First-principles data

Crystal  Space group  System  Method  Remark  Mean atomic volume [Å^3/atom]  observed
InLa$_{3}$B  Pm-3m, #221  -  PBEsol  -  29.2  -
Pt  Fm-3m  at 12 GPa  r2SCAN  -  14.7  Pt (Fm-3m) at ambient pressure: volume = 15.08 Å³/atom (diffraction)
HgCdAsCl  P3m1, #156  -  AM05  -  30.2  -
SnSSe  P3m1, #156  -  LDA  -  23.3  -
ordered Ge$_{0.5}$Si$_{0.5}$C  P3m1, #156  -  PBE  -  11.3  -
BiFeSrPbO$_{6}$  F-43m, #216  at 9 GPa  r2SCAN  not the ground state; doubtful  12.8  -
NiO  R-3m, #166  -2.4% (11-20) biaxial strain  MACE-MPA-0 (machine-learned potential)  -  9.3  unstrained NiO (Fm-3m): volume = 9.11 Å³/atom (diffraction)
Ti$_{3}$WSi$_{4}$  Pmm2, #25  -  PBE  -  14.9  -
SiO$_{2}$  I-4m2, #119  -  rigid-ion Morse (force field)  -  21.8  SiO2 (P3221): volume = 12.57 Å³/atom (diffraction)
PdMg  R-3m  -  WC  -  16.2  PdMg (Pm-3m): volume = 15.19 Å³/atom (diffraction)
ordered Hg$_{0.25}$Mg$_{0.75}$S$_{0.5}$Se$_{0.5}$  Cmm2, #35  -  r2SCAN+D3(BJ)  -  24.7  -
InH$_{3}$  Pm-3m, #221  -  PET-OMat-S (machine-learned potential)  -  14.3  -
Al$_{6}$Ga$_{9}$GdHo$_{4}$  R-3m, #166  -  PBE+U  -  19.3  -
Al$_{3}$Hg  P-6m2, #187  -  LDA  -  17.5  -
Sb$_{5}$As$_{3}$  R3m, #160  -  PBE  -  28.4  -
RePbO$_{3}$  P6$_{3}$mc, #186  -  MACE-MPA-0 (machine-learned potential)  doubtful: it relaxed to a cell whose proportions differ from the given one's by over 8%  15.7  -
GaInZnO$_{4}$  R3m, #160  -  PBEsol  -  11.7  -
Ta2NbN3  P-62m  -0.5% biaxial strain in the (0001) plane  PET-MAD-S 1.6 (machine-learned potential)  -  10.7  -
zinc-blende InSb  F-43m  -2% uniaxial strain along [110]  WC  -  34.0  unstrained InSb (F-43m): volume = 33.85 Å³/atom (diffraction)
ordered Si$_{0.375}$Ge$_{0.625}$  Pmm2, #25  -  r2SCAN  -  21.7  -
NiCo$_{2}$Ge$_{6}$  P-3m1, #164  at 6 GPa  LDA  -  13.8  -
Sc2Ge2Te5  P-3m1  +1% biaxial strain in the (0001) plane  rev-vdW-DF2  -  28.9  -
ordered Sn$_{0.25}$Ge$_{0.25}$Si$_{0.5}$O$_{2}$  P1, #1  -3% (001) biaxial strain  r2SCAN  -  15.9  -
Al$_{2}$InAs$_{3}$  P3m1, #156  -  PBE+D3(BJ)  -  24.8  -
D023 ZrAl3  I4/mmm  at 5 GPa  EAM (force field)  -  17.4  ZrAl3 (I4/mmm) at ambient pressure: volume = 17.28 Å³/atom (diffraction)
NbSiC$_{2}$  P3m1, #156  -  PBE  -  12.4  -
CrMo$_{2}$N$_{3}$  P-3m1, #164  at 1.5 GPa  PBEsol  -  9.4  -
TaSbO$_{5}$  Pmc2$_{1}$, #26  -  PET-MAD-S 1.6 (machine-learned potential)  -  15.5  -
Ge$_{3}$Si$_{2}$C  P3m1, #156  -0.5% (0001) biaxial strain  MACE-MPA-0 (machine-learned potential)  -  18.3  -
Re$_{2}$MoTi  Fm-3m, #225  -3% (110) biaxial strain  PBEsol  -  14.3  -
Ge$_{3}$Hf$_{3}$N$_{8}$  Pm, #6  -  MACE-MPA-0 (machine-learned potential)  -  14.4  -
Y$_{2}$OTe$_{2}$  P-6m2, #187  -  AM05  -  26.9  -